Computed values

crystal & symmetry & system & method & mean atomic volume [A^3/atom] & observed \\
\hline
LiGaSe$_{2}$ (lithium gallium diselenide) & P-4m2, tetragonal & - & r2SCAN meta-GGA & 23.0 & LiGaSe2 (Pna21): volume = 22.98 Å³/atom (diffraction) \\
Zr$_{2}$N$_{2}$Se & P6$_{3}$/mmc, hexagonal & at 12 GPa & r2SCAN meta-GGA & 14.4 & - \\